BLYP gives CsCl-type ZnY a calculated band-gap energy of 0.00 eV. In experiments on ZnY (Pm-3m), the band gap is 0 eV (a metal, no gap).
r2SCAN gives Ge6SSe3Te2 [C2/m] (pressure: 4.5 GPa) a calculated band-gap energy of 0.00 eV.
r2SCAN gives HfGeO4 [Cmmm] a calculated band-gap energy of 2.03 eV.
PBE gives Ni6PtFe [P4/mmm] (+3% strain applied along the [100] axis) a calculated band-gap energy of 0.00 eV.
PBE+D3(BJ) predicts that TaWSe3Te [P3m1] (-2.4% strain applied along the [11-20] axis) has a calculated band-gap energy of 0.00 eV.
PBE gives a 2D form of MoWSe4 a calculated band-gap energy of 1.46 eV.
PW91 predicts that MnMo [Cmmm] (+1% strain applied along the [100] axis) has a calculated band-gap energy of 0.00 eV.
HSEsol predicts that ScPb2NbO6 [Amm2] (-2% biaxial strain in the (100) plane) has a calculated band-gap energy of 3.80 eV. In experiments on unstrained ScPb2NbO6 (alloy, Pm-3m), the band gap is 3.2 eV (optical absorption edge).
HSE06@PBE gives GaInCdSe4 [I-4] ((110) in-plane biaxial strain of -4.5%, no out-of-plane cell relaxation) a calculated band-gap energy of 1.85 eV.
HSE06 gives Al4InP5 [R3m] a calculated band-gap energy of 1.80 eV.
LDA gives Pt2Pd2GeSn [Pmmm] a calculated band-gap energy of 0.00 eV.
PBE0@PBE predicts that antifluorite Rb2Se [Fm-3m] (+1.6% biaxial strain in the (110) plane) has a calculated band-gap energy of 3.26 eV.
HSE06@PBE predicts that AlInPAs [R3m] (+2% (0001) biaxial strain) has a calculated band-gap energy of 1.46 eV.
optB86b-vdW gives PtHfS4 [P2/m] ((100) in-plane biaxial strain of +2%, no out-of-plane cell relaxation) a calculated band-gap energy of 0.70 eV.
HSE06@PBE gives a sheet of HfZrS2Se2 (-1% biaxial strain in its plane) a calculated band-gap energy of 1.31 eV.
PBE+D3(BJ) predicts that GaIn2Se3 [C2/m] has a calculated band-gap energy of 0.79 eV.
AM05 predicts that CaO2 [I4/mmm] (using the SrO2 cell parameters) has a calculated band-gap energy of 2.45 eV.
r2SCAN predicts that Fe4ZrY [F-43m] has a calculated band-gap energy of 0.00 eV.
HSE06@PBE predicts that Na2TaNbO6 [R3] has a calculated band-gap energy of 4.56 eV.
PBEsol gives GaScN2 [P3m1] a calculated band-gap energy of 2.15 eV.
HSE06 predicts that rhombohedral TiBaO3 [R3m] has a calculated band-gap energy of 3.79 eV. As measured, TiBaO3 (perovskite, P4mm) has a band gap of 3.3 eV (approximate).
PBEsol+SOC predicts that Ni2CuSn [F-43m] (at 6 GPa) has a calculated band-gap energy of 0.00 eV.
HSE06 gives Zn4Se3Te [P3m1] a calculated band-gap energy of 1.53 eV.
PBEsol predicts that W3Zr4N7 [C2/m] has a calculated band-gap energy of 0.00 eV.